Calculations on Cu2CeLa3O8 (space group Amm2) (under 4 GPa) with SevenNet-0 (machine-learned potential) yield a mean atomic volume of 13.8 Å3/atom.

With PET-OMAD-S (machine-learned potential), we obtain for CuPd5 (space group Cmmm) (-0.75% (001) biaxial strain) a mean atomic volume of 14.0 Å3/atom.

With rev-vdW-DF2, we obtain for TaMo2VSe8 (space group P3m1) a mean atomic volume of 20.8 Å3/atom.

With PET-OMat-S (machine-learned potential), we obtain for Cr3Al4 (space group I4/mmm) a mean atomic volume of 13.6 Å3/atom.

Calculations on SnF4 (space group C2/c) with r2SCAN+D3(BJ) yield a mean atomic volume of 11.5 Å3/atom. Experiment gives SnF4 (I4/mmm) a volume of 13.01 Å³/atom (diffraction).

Calculations on Ni5Co4Fe3 (space group Pmm2) (+1% (001) biaxial strain) with PET-OMat-S (machine-learned potential) yield a mean atomic volume of 11.1 Å3/atom.

With DFT (r2SCAN), we obtain for Si2ZrGeO8 (space group I-42m) a mean atomic volume of 10.0 Å3/atom.

Calculations on RhTiCoSe4 (space group Cm) with PET-OMat-S (machine-learned potential) yield a mean atomic volume of 18.0 Å3/atom.